First-principles data

formula & symmetry & system & lab value & functional & remark & result \\
\hline
B3N2As & I-4m2 & - & - & PBEsol on HSE06 bands + SOC & - & mean mobility of electrons over crystal directions at 300 K 519.1 cm²/(V s); electron mobility (⊥ c, 300 K) 693.8 cm²/(V s); electron mobility μ_e in the c direction at 300 K 169.8 cm²/(V s); mean mobility of electrons parallel to the strained plane at T = 300 K 693.8 cm²/(V s); electron drift mobility at 300 K, perpendicular to the strain plane 169.8 cm²/(V s); μ_h (300 K, directional average) 83.51 cm²/(V s) \\
ZrTaC2 & P4/mmm & 1 + 1 superlattice & - & PBEsol+SOC & - & average volume per atom 12 Å^3/atom \\
TiTaCu2 & P-6m2 & - & - & r2SCAN+SOC & doubtful & mean carrier speed at the Fermi energy 2.589 10⁵ m/s \\
bcc Mo & - & (001) biaxial strain, ε = -1.6% & Mo (Im-3m): product of resistivity and mean free path = 6.2 10⁻¹⁶ Ω m² (film, 295 K, by Fuchs' model, Fuchs-Sondheimer fit of resistivity against thickness); unstrained Mo (Im-3m): plasma energy = 7.5 eV, plasma energy = 7.46 eV (by Drude fit to optical constants) & PBEsol & - & density of states within about 0.2 eV of the Fermi energy 0.624 states/eV per atom; mean carrier speed at the Fermi energy 8.115 10⁵ m/s; intraband plasma frequency ω_p (isotropic average) 9.046 eV; free-carrier plasma energy in the ab plane 9.049 eV; intraband plasma energy for polarisation parallel to the c axis 9.041 eV; direction-averaged ρλ 5.689 10⁻¹⁶ Ω m² \\
KAuTe & P63/mmc & - & volume = 30.36 Å³/atom (diffraction) & PET-OMAD-S (machine-learned potential) & - & average volume per atom 31 Å^3/atom \\
CaAlSiH & P3m1 & (0001) biaxial strain, ε = -3% & - & PBEsol+D3 & - & m_h* (harmonic average over directions) 0.282 mₑ; E_strained − E_unstrained 18.22 meV/atom; ⟨σ_∥⟩ (tension positive) -6.005 GPa \\
LiScS2 & R-3m & 8 GPa & - & LDA & - & electron band mass 0.42 mₑ \\
α-GeTe & R3m & (0001) biaxial strain, ε = -1.2% & unstrained GeTe (R3m): Poisson's ratio = 0.27 (resonant ultrasound spectroscopy at room temperature), longitudinal speed of sound = 2.98 km/s (polycrystal, 300 K, resonant ultrasound) & PBEsol & - & elastic tensor component C33 56.97 GPa; elastic tensor component C44 47.24 GPa; E_strained − E_unstrained 2.479 meV/atom; ⟨σ_∥⟩ (tension positive) -1.269 GPa; Poisson's ratio (Hill) 0.194; polycrystalline longitudinal elastic wave velocity v_l 3.817 km s⁻¹ \\
Ga & Cmce & 20 GPa & Ga (Cmce): a = 4.511, b = 7.645, c = 4.517 Å (diffraction, on the paper's own axes); Ga (Cmce) at ambient pressure: density = 5.9 g/cm³ (298 K, rounded value) & PBEsol & - & lattice parameter along the a axis 4.145 Å; lattice parameter c 4.195 Å; ρ_calc 7.418 g/cm^3; avg. NN distance r_NN 2.320 Å; minimum first-shell distance around Ga 2.320 Å; longest Ga bond length in the first coordination shell 2.579 Å \\
CaAl2Ga2 & P-3m1 & - & - & optB88-vdW & - & E_form -0.3 eV/atom \\
beta-Mg2Si & - & uniaxial strain ε = +1.6% along [111] & unstrained Mg2Si (fluorite, Fm-3m): density = 1.94 g/cm³ (293 K); unstrained Mg2Si (β, cubic, Fm-3m): a = 6.39 Å (precipitate phase in Al-Mg-Si alloys) & PBEsol & - & lattice parameter along the a axis 6.346 Å; ρ_calc 1.994 g/cm^3; avg. NN distance r_NN 2.738 Å; minimum first-shell distance around Mg 2.738 Å; longest Mg bond length in the first coordination shell 2.777 Å; avg. transverse strain ε_T -0.254 % \\
AgCuSn2 & P-3m1 & - & - & MACE-MPA-0 (machine-learned potential) & - & average volume per atom 22 Å^3/atom \\